DFT results

We ran HSE06 on monoclinic NbO2(ClO2) (space group P2_1/m) and found that its calculated electronic band gap is 2.45 eV.

When Na5LiB2P4 (space group P-1) is calculated with GW (G0W0@r2SCAN), the calculated electronic band gap is 3.30 eV.

We ran r2SCAN on tetragonal Th3Ir (space group I-42m) and found that its calculated electronic band gap is 0.00 eV.

When Na5Al3F14 (space group P4/mnc) is calculated with HSE06, the calculated electronic band gap is 9.18 eV.

When MoO2Cl2·H2O (space group Pmn21) is calculated with HSE06, the calculated electronic band gap is 3.49 eV.

We ran HSE06 on monoclinic LaSbPo (space group P2_1/m) and found that its calculated electronic band gap is 0.00 eV.

We ran HSE06 on orthorhombic CsBiCdSeS2 (space group Cmcm) and found that its calculated electronic band gap is 1.99 eV.

When rhombohedral NiPtTe2 (space group R3m) is calculated with r2SCAN+rVV10, the calculated electronic band gap is 0.00 eV.

When 2H-MoSe2 (space group P63/mmc) (start: r²SCAN) is calculated with GW (G0W0@r2SCAN), the calculated electronic band gap is 1.48 eV. Experimentally, it has a band gap of 1.09 eV (2H).

When hexagonal CsLuS2 (space group P6_3/mmc) is calculated with r2SCAN, the calculated electronic band gap is 2.51 eV.

When rhombohedral KPb3SbTe5 (space group R3m) is calculated with HSE06, the calculated electronic band gap is 0.67 eV.

We ran HSE06 on trigonal HgVAsO6 (space group P3) and found that its calculated electronic band gap is 2.53 eV.

When tetragonal Li2MgGeSe4 (space group I-4) is calculated with HSE06, the calculated electronic band gap is 3.04 eV.

We ran r2SCAN on orthorhombic LaNiHg2 (space group Cmcm) and found that its calculated electronic band gap is 0.00 eV.

We ran HSE06 on cubic Li2AgAs (space group F-43m) and found that its calculated electronic band gap is 0.27 eV.

We ran r2SCAN on cubic Rb4Au3 (space group I-43d) and found that its calculated electronic band gap is 0.00 eV.

We ran r2SCAN on tetragonal Hf2TaN4 (space group I4/mmm) and found that its calculated electronic band gap is 0.00 eV.

When hexagonal LuCuO2 (space group P6_3/mmc) is calculated with HSE06, the calculated electronic band gap is 3.91 eV.

We ran r2SCAN+rVV10 on monoclinic Ac2O2(C4O4) (space group C2/m) and found that its calculated electronic band gap is 2.99 eV.

We ran HSE06 on rhombohedral NaCa4Al3O9 (space group R-3) and found that its calculated electronic band gap is 4.56 eV.

We ran r2SCAN on LiMgIn (space group Pnma) and found that its calculated electronic band gap is 0.00 eV.

We ran r2SCAN on orthorhombic zinc orthogermanate (Zn2GeO4) (space group Pbam) and found that its calculated electronic band gap is 2.23 eV. Measurements on Zn2GeO4 (R-3) find a band gap of 4.9 eV (300 K).

When orthorhombic Ba2PdCd (space group Amm2) is calculated with r2SCAN, the calculated electronic band gap is 0.00 eV.

When orthorhombic NaCdSb (space group Pnma) is calculated with HSE06, the calculated electronic band gap is 0.57 eV.

We ran G0W0 with spin-orbit coupling on Tl2HfSnSe4 (space group C2/c) and found that its calculated electronic band gap is 1.10 eV.

We ran HSE06 on Cs2CdP2O7 (space group C2/c) and found that its calculated electronic band gap is 5.74 eV.

We ran HSE06 on rhombohedral Na2Pb2Te3 (space group R-3m) and found that its calculated electronic band gap is 1.68 eV.

We ran r2SCAN on hexagonal YCuAl (space group P-62m) and found that its calculated electronic band gap is 0.00 eV.

When Rb2Pb2O3 (space group R32) is calculated with HSE06, the calculated electronic band gap is 2.37 eV.

When tetragonal Li4Cu2SbAs (space group I-42d) is calculated with HSE06, the calculated electronic band gap is 1.13 eV.

We ran HSE06 on rhombohedral SrIn2P2 (space group R-3m) and found that its calculated electronic band gap is 0.85 eV.

We ran HSE06 on rhombohedral Ba7HfSn6O21 (space group R-3) and found that its calculated electronic band gap is 3.42 eV.